Computed values

Within r2SCAN, Mn₂TeO₆ in P4₂/mnm, tetragonal (remark: without scattering by spins) is found to have a lattice thermal conductivity κa at 300 K from r2SCAN BTE calculations of 11.06 W m-1 K-1, a κph(300 K) parallel to b from the Peierls–Boltzmann equation at the r²SCAN level of 11.06 W m-1 K-1, a κL along c at 300 K (r2SCAN-BTE) of 15.93 W m-1 K-1, an average lattice thermal conductivity κL at 300 K without isotope scattering (Boltzmann transport equation, r2SCAN) of 12.87 W m-1 K-1 and a highest principal lattice thermal conductivity (LTC) at 300 K from an r2SCAN phonon BTE calculation of 15.93 W m-1 K-1.

Within r2SCAN, Be₄NiHf in P6̄m2, hexagonal is found to have an enthalpy of formation of -0.35 eV/atom.

MgCdTe2 in P-4m2 was studied in r2SCAN, where its lattice thermal conductivity κa at 300 K from r2SCAN BTE calculations equals 6.21 W m-1 K-1, its κph(300 K) parallel to b from the Peierls–Boltzmann equation at the r²SCAN level equals 6.21 W m-1 K-1, its κL along c at 300 K (r2SCAN-BTE) equals 5.35 W m-1 K-1, its MFP below which phonons contribute 50% of κ_lat at 300 K (r²SCAN, BTE) equals 108.5 nm, its average lattice thermal conductivity κL at 300 K without isotope scattering (Boltzmann transport equation, r2SCAN) equals 6.07 W m-1 K-1 and its τ_4ph⁻¹/τ_tot⁻¹ for heat-carrying modes (r2SCAN-BTE, T = 300 K) equals 21.9 %.

Within Boltzmann equation in the hybrid HSE06, MgAlO₄B in Ccc2, orthorhombic is found to have a relative weight of the Wigner coherence term in κ_lat at 300 K (BTE with the HSE06 hybrid functional) of 49.55 %, an anisotropy factor κ_lat(max)/κ_lat(min) at T = 300 K from the BTE with the HSE06 hybrid functional of 1.08, a lowest principal lattice thermal conductivity κ_lat at T = 300 K with the HSE06 hybrid functional of 1.64 W m-1 K-1, a HSE06-BTE average phonon linewidth normalized by frequency at 300 K of 6.95 % and an average lattice thermal conductivity at 300 K from the Boltzmann transport equation (HSE06) of 1.71 W m-1 K-1.

CaSr₃O₄ in Cmmm, orthorhombic (temperature: 300) was studied in Boltzmann equation in PET-MAD, on a structure that the potential relaxed and DFT didn't, where its average phonon thermal conductivity at 300 K from Boltzmann transport with an ML potential equals 6.62 W m-1 K-1, its MLIP-BTE lattice thermal conductivity κL in the best-conducting direction at 300 K equals 6.72 W m-1 K-1, its MLIP-BTE phonon thermal conductivity at 300 K, minimised over all directions equals 6.54 W m-1 K-1, its κL anisotropy (max/min) at 300 K from the phonon BTE with an ML potential equals 1.03, its MLIP-BTE average κ_lat at 300 K with no isotope scattering equals 6.64 W m-1 K-1 and its average fractional linewidth Γ/ω at T = 300 K from the phonon BTE with an ML potential equals 3.37 %.

Hf₃N in R3̄c, rhombohedral was studied in r2SCAN, where its enthalpy of formation equals -1.03 eV/atom.

Within G₀W₀@r²SCAN, Y4Zr3O12 in P-1 is found to have an electron energy at the onset of rapid impact ionization from G0W0 of 9.17 eV, a calculated G₀W₀ bandgap Eg entering the impact ionisation rates of 6.43 eV, a G0W0 onset of fast hole-initiated impact ionisation of 15.7 eV and a G0W0 electron lifetime at 15 eV above the CBM of 1.06 fs.

Hg3BeSe4 in I-42m was studied in r²SCAN+rVV10, where its enthalpy of formation equals -0.39 eV/atom.

Within r2SCAN, lithium calcium orthosilicate in I4̄2m, tetragonal (remark: without LO-TO splitting) is found to have a highest optical phonon frequency at Γ of 889 cm-1.

indium(II) telluride in R3m, rhombohedral was studied in HSE06+D3, where its calculated band-gap energy equals 0.87 eV. In experiments on InTe (I4/mcm), the band gap is 0.22 eV (polycrystal, optical absorption).

Within r²SCANh, VSbO₅ in Cc, monoclinic is found to have a net spin moment of 0.00 Bohr magnetons per atom.

Within r2SCAN, an In₂CuSm(112) slab in Cmcm, orthorhombic is found to have a surface energy σ of 0.93 J/m².

Rh₄Mg₉Sc₁₁ in Cmmm, orthorhombic was studied in r2SCAN, where its second-highest principal plasma energy divided by the highest equals 0.80, its solar absorptivity of a planar surface equals 40 %, its visible light transmittance of a film 200 nm thick equals 0.00 %, its localized surface plasmon resonance quality factor −ε1/ε2 at 555 nm equals 0.23, its 555 nm reflectivity equals 53 % and its reflectance difference between polarizations at 555 nm equals 3 points.

an In₅Pd₂Sc₄(010) slab in Pbam, orthorhombic was studied in r2SCAN, where its work function Φ equals 4.09 eV.

Within r2SCAN, a tungsten digermanide(102) slab in Pnma, orthorhombic is found to have a work function Φ of 4.50 eV.

ScFeCo2 in R-3m was studied in r2SCAN, where its largest local moment equals 2.80 Bohr magnetons, its spontaneous magnetization equals 1.04 T, its magnitude of the spin polarization at the Fermi level equals 55 % and its energy advantage of parallel spin alignment over the best alternative arrangement equals 143 meV per magnetic atom.